Simulation summary

Within r2SCAN meta-GGA, SrLa2Al2Ge4 (space group Cm) is found to have a mean distance from Sr to its nearest neighbour of 3.084 Å and a mean distance from La to its nearest neighbour of 3.148 Å. Within DFT (PBEsol), UIrGa5 (space group P4/mmm) is found to have a lattice constant a of 4.285 Å and a lattice constant c of 6.649 Å. In experiments on it, a = 4.317, c = 6.745 Å. A (100) thin film of Ni2InSn2 (film thickness ca. 9 Å, Miller indices {100} referred to the underlying tetragonal lattice) was studied in HISS+SOC, where its computed band gap equals 0.00 eV. Within r2SCAN meta-GGA, Sr2VInAl2S8 (space group P-42m) (remark: doubtful) is found to have a hole mass (harmonic mean over directions) of 1.463 m_e. A Fe_Ru center in TaRuP (space group Pnma) (1 out of 8) was studied in HSE06 hybrid DFT, where its density of states within about 0.4 eV of the Fermi level equals 0.197 states/eV per atom. Within DFT (PBEsol), a neutral N_C center (site 1 of 2) in K3ReC4N4O2 (space group P-1) (relative to the pure elements, supercell of 28 atoms) is found to have a defect formation energy of 0.14 eV. Within r2SCAN meta-GGA, Ca3Zn (space group Pnma) is found to have a volume of 34.4 Å³/atom. Pd2Cu7 (space group P-31m) was studied in DFT (PBEsol), where its lowest optical phonon at the zone centre (negative if imaginary) equals 92.97 cm⁻¹. Within HSE06 hybrid DFT, a freestanding sheet of CdI2-type cobalt(II) bromide (4-layer stack) is found to have a largest spin moment on one atom of 2.651 μB. Au8Cu4Bi (space group C2/m) was studied in vdW-DF-C09, where its density of states within about 0.4 eV of the Fermi level equals 0.357 states/eV per atom. A Cl_Se center in Ag2HgGeS2Se2 (space group Fmm2) (1 out of 8) was studied in PBEsol+D3(BJ) (remark: doubtful: it includes the strain energy of another functional's geometry), where its substitution energy equals 0.07 eV. A (110)-oriented surface of Cs2RuCl6 (cesium hexachlororuthenate(IV)) (space group Fm-3m) (t_film = 14.3 Å) was studied in r²SCAN+D3(BJ), where its net moment equals 0.22 μB/atom.